First-principles data

We ran DFT (PBE) on cubic Li3Si in Pm-3m, cubic and found that its DOS within ~0.2 eV of E_F is 0.528 states/eV per atom and its Fermi velocity averaged over the Fermi surface is 6.493 10⁵ m/s.
When L12 Zn3Nb is calculated with r2SCAN meta-GGA, the DOS within ~0.2 eV of E_F is 0.331 states/eV per atom and the Fermi velocity averaged over the Fermi surface is 5.684 10⁵ m/s.
We ran DFT-LDA on rhombohedral nickel monoaluminide in R-3m, rhombohedral and found that its DOS within ~0.2 eV of E_F is 0.665 states/eV per atom.
We ran WC on tetragonal NiZr2 in I4/mcm, tetragonal and found that its DOS within ~0.2 eV of E_F is 1.027 states/eV per atom.
We ran DFT (PBEsol) on Cu2RhPt in I4/mmm and found that its DOS within ~0.2 eV of E_F is 1.518 states/eV per atom, its Fermi velocity averaged over the Fermi surface is 2.542 10⁵ m/s, its modulus of rigidity (Hill average) is 65.61 GPa, its Young's modulus E in the Hill approximation is 179.3 GPa, its c11 is 299.7 GPa and its c12 is 185.6 GPa.
When AlB2-type titanium diboride in P6/mmm, hexagonal is calculated with DFT (PBEsol), the DOS within ~0.2 eV of E_F is 0.130 states/eV per atom, the free-carrier plasma energy averaged over all directions is 3.585 eV, the Drude plasma frequency for light polarized in the basal plane is 3.689 eV, the ħω_p,c is 3.367 eV, the product of resistivity and electron mean free path, averaged over directions is 23.12 10⁻¹⁶ Ω m² and the resistivity–mean free path product in the basal plane is 21.27 10⁻¹⁶ Ω m².
When orthorhombic Hf3ZrC4 in Pmmm, orthorhombic is calculated with LDA (VWN), the DOS within ~0.2 eV of E_F is 0.147 states/eV per atom.
We ran revPBE on trigonal RuCuAg2 in P3m1, trigonal (lattice parameters set to Ag2CuAl values) and found that its DOS within ~0.2 eV of E_F is 0.806 states/eV per atom, its Fermi velocity averaged over the Fermi surface is 3.942 10⁵ m/s and its spin polarization near E_F is 0.63 %.
When cubic tantalum metal in Im-3m, cubic is calculated with WC, the DOS within ~0.2 eV of E_F is 1.312 states/eV per atom and the Fermi velocity averaged over the Fermi surface is 6.119 10⁵ m/s.
When Mo3Al in Immm is calculated with r2SCAN meta-GGA, the DOS within ~0.2 eV of E_F is 0.708 states/eV per atom, the Fermi velocity averaged over the Fermi surface is 3.985 10⁵ m/s, the free-carrier plasma energy averaged over all directions is 4.893 eV and the product of resistivity and electron mean free path, averaged over directions is 9.806 10⁻¹⁶ Ω m².
When B2 CuY is calculated with DFT (PBEsol), the DOS within ~0.2 eV of E_F is 0.567 states/eV per atom, the Fermi velocity averaged over the Fermi surface is 5.987 10⁵ m/s, the modulus of rigidity (Hill average) is 38.14 GPa, the Young's modulus E in the Hill approximation is 98.43 GPa, the c11 is 125.3 GPa and the c12 is 54.70 GPa. In the lab, it shows a C11 of 113.4 GPa (300 K, experiment quoted from Morris et al. 2004) and a C12 of 48.4 GPa (300 K, experiment quoted from Morris et al. 2004).
When hexagonal beryllium in P63/mmc, hexagonal is calculated with r2SCAN meta-GGA, the DOS within ~0.2 eV of E_F is 0.071 states/eV per atom, the free-carrier plasma energy averaged over all directions is 6.044 eV, the Drude plasma frequency for light polarized in the basal plane is 6.450 eV, the ħω_p,c is 5.137 eV, the product of resistivity and electron mean free path, averaged over directions is 18.24 10⁻¹⁶ Ω m² and the resistivity–mean free path product in the basal plane is 16.44 10⁻¹⁶ Ω m².
When hcp hafnium metal is calculated with DFT (PBEsol), the DOS within ~0.2 eV of E_F is 0.797 states/eV per atom, the free-carrier plasma energy averaged over all directions is 4.236 eV, the Drude plasma frequency for light polarized in the basal plane is 4.157 eV, the ħω_p,c is 4.390 eV, the product of resistivity and electron mean free path, averaged over directions is 13.58 10⁻¹⁶ Ω m² and the resistivity–mean free path product in the basal plane is 14.99 10⁻¹⁶ Ω m².
When trigonal Zn2CdSb2 in P-3m1, trigonal is calculated with WC, the DOS within ~0.2 eV of E_F is 0.262 states/eV per atom.
We ran LDA+SOC on hcp Re in P63/mmc (+3% biaxial strain in the (10-10) plane) and found that its DOS within ~0.2 eV of E_F is 0.797 states/eV per atom.
When alpha-zirconium (ε_biax = +2% in the (0001) plane) is calculated with DFT (PBEsol), the DOS within ~0.2 eV of E_F is 0.990 states/eV per atom, the Fermi velocity averaged over the Fermi surface is 2.885 10⁵ m/s, the free-carrier plasma energy averaged over all directions is 4.093 eV, the Drude plasma frequency for light polarized in the basal plane is 4.025 eV, the ħω_p,c is 4.227 eV and the product of resistivity and electron mean free path, averaged over directions is 13.47 10⁻¹⁶ Ω m².
We ran DFT-LDA on tetragonal Ge2SiC in P-4m2, tetragonal and found that its DOS within ~0.2 eV of E_F is 0.059 states/eV per atom.
When AuCu3-type In3Y (P = 8 GPa) is calculated with DFT-LDA, the DOS within ~0.2 eV of E_F is 0.424 states/eV per atom.
We ran DFT (PBEsol) on Ti2CuAg in P4/mmm and found that its DOS within ~0.2 eV of E_F is 1.254 states/eV per atom, its free-carrier plasma energy averaged over all directions is 5.627 eV, its Drude plasma frequency for light polarized in the basal plane is 6.181 eV, its ħω_p,c is 4.312 eV, its product of resistivity and electron mean free path, averaged over directions is 6.441 10⁻¹⁶ Ω m² and its resistivity–mean free path product in the basal plane is 5.313 10⁻¹⁶ Ω m².
When tetragonal Pd2SrAs2 in I4/mmm, tetragonal is calculated with r2SCAN meta-GGA, the DOS within ~0.2 eV of E_F is 0.379 states/eV per atom.
We ran PBE+SOC on cubic yttrium dialuminide in Fd-3m, cubic and found that its DOS within ~0.2 eV of E_F is 0.588 states/eV per atom.
When tetragonal HfZr2C3 in I4/mmm, tetragonal is calculated with r2SCAN meta-GGA, the DOS within ~0.2 eV of E_F is 0.122 states/eV per atom.
When B2 CoGa in Pm-3m is calculated with DFT (PBEsol), the DOS within ~0.2 eV of E_F is 0.591 states/eV per atom, the Fermi velocity averaged over the Fermi surface is 2.620 10⁵ m/s, the free-carrier plasma energy averaged over all directions is 4.248 eV and the product of resistivity and electron mean free path, averaged over directions is 13.81 10⁻¹⁶ Ω m².
We ran r2SCAN meta-GGA on epsilon-ZrH2 in I4/mmm (at 5 GPa) and found that its DOS within ~0.2 eV of E_F is 0.182 states/eV per atom and its Fermi velocity averaged over the Fermi surface is 4.764 10⁵ m/s.